Simulation summary

In experiments on GeSe (Pnma), the volume is 22.91 Å³/atom (diffraction). According to r²SCAN, α-germanium selenide has a volume of 25 Å³/atom. Experimentally, NiTiO3 (R-3) has a volume of 10.08 Å³/atom (diffraction). According to revPBE+D3, ilmenite-type nickel titanate (remark: D3 may have made this false) has a volume of 10 Å³/atom. In the lab, NaVSi2O6 (C2/c) shows a volume of 10.70 Å³/atom (diffraction). According to revPBE, monoclinic NaVSi2O6 (C2/c) has a volume of 11 Å³/atom. When ZnSe (F-43m) is measured, the volume is 22.55 Å³/atom (diffraction). According to optB88-vdW, zinc selenide (ZnSe) has a volume of 23 Å³/atom. When Gd2O3 (Ia-3) is measured, the volume is 15.70 Å³/atom (diffraction). According to GGA-PBE, cubic gadolinium oxide (Gd2O3) (Ia-3) has a volume of 16 Å³/atom. In the lab, Ag2SO4 (Fddd) shows a volume of 13.40 Å³/atom (diffraction). According to r2SCAN0, orthorhombic silver sulfate has a volume of 14 Å³/atom. In the lab, GeS (Pnma) shows a volume of 20.48 Å³/atom (diffraction). According to r2SCAN+D3, α-germanium monosulfide (remark: D3 may have made this false) has a volume of 22 Å³/atom. In the lab, LaAuSb2 (P4/nmm) shows a volume of 25.66 Å³/atom (diffraction). According to DFT-LDA, tetragonal LaAuSb2 (P4/nmm) has a volume of 25 Å³/atom. At the r2SCAN0 level, inverse spinel copper ferrite (Imma) shows a volume of 10 Å³/atom. Measurements on PtPb (P63/mmc) find a volume of 21.49 Å³/atom (diffraction). According to optB88-vdW, NiAs-type PtPb has a volume of 23 Å³/atom. As measured, Cr (Im-3m) has a volume of 11.99 Å³/atom (diffraction). At the RPBE level, bcc chromium shows a volume of 12 Å³/atom. Measurements on UB2 (P6/mmm) find a volume of 11.28 Å³/atom (diffraction). At the PBE0 level, AlB2-type uranium diboride shows a volume of 11 Å³/atom. At the SCAN level, Ti2Ag (I4/mmm) shows a volume of 17 Å³/atom. At the PET-OMat (a learned potential that was trained on PBE), at its own relaxed structure and not DFT's level, B2 TiCo (Pm-3m) shows a volume of 13 Å³/atom. In experiments on CeSn3 (Pm-3m), the volume is 26.14 Å³/atom (diffraction). According to DFT-LDA, cubic CeSn3 (Pm-3m) has a volume of 24 Å³/atom. As measured, SrTiO3 (Pm-3m) has a volume of 11.91 Å³/atom (diffraction). According to PBE+D3, cubic strontium titanate (Pm-3m) has a volume of 12 Å³/atom. In experiments on BaMnF4 (Cmc21), the volume is 15.93 Å³/atom (245 K, diffraction). According to HSE06+D3, orthorhombic barium manganese fluoride (BaMnF4) (Cmc21) has a volume of 16 Å³/atom. According to PBE0, orthorhombic lanthanum tritelluride (LaTe3) (Cmcm) has a volume of 33 Å³/atom. Experiment gives CuInO2 (R-3m) a volume of 13.60 Å³/atom (diffraction). At the DFT-LDA level, delafossite copper indium oxide shows a volume of 13 Å³/atom. Experimentally, K2Hg(CN)4 (Fd-3m) has a volume of 23.61 Å³/atom (diffraction). At the revTPSS level, K2Hg(CN)4 (Fd-3m) shows a volume of 25 Å³/atom. When FeO (Fm-3m) is measured, the volume is 10.12 Å³/atom (298 K, diffraction). At the vdW-DF2 level, wüstite (iron(II) oxide) shows a volume of 11 Å³/atom. When PtSe2 (P-3m1) is measured, the volume is 20.18 Å³/atom (diffraction). At the r2SCAN+rVV10 level, PtSe2 (P-3m1) shows a volume of 21 Å³/atom. In the lab, FeTiO3 (R-3) shows a volume of 10.53 Å³/atom (diffraction). According to r2SCAN+U, at 300 K with vibrations, ilmenite FeTiO3 (R-3) has a volume of 11 Å³/atom. Experimentally, Mn4Nb2O9 (P-3c1) has a volume of 10.96 Å³/atom (diffraction). According to HSE, trigonal Mn4Nb2O9 (P-3c1) has a volume of 12 Å³/atom.